[hybrid DFT (HSE06)] AuCu2SbS4 [I-42m] (remark: without LO-TO splitting): highest Γ-point phonon frequency = 355 cm-1
[hybrid DFT (HSE06)] rock-salt InP [#225], +1% biaxial strain parallel to (110), zero out-of-plane strain (remark: without LO-TO splitting): highest Γ-point phonon frequency = 144 cm-1; vs experiment: unstrained InP (zinc blende (B3), F-43m): highest zone-centre phonon 306.9 cm⁻¹ (confocal micro-Raman)
[DFT (PBEsol)] KRhSe2 [#164], same cell size and shape as KRhS2: lowest ω_opt(Γ) (< 0 if imaginary) = 134.0 cm-1
[DFT (PBEsol)] ZnSiN2 [#156] (remark: doubtful): static dielectric constant ε_0 = 10.5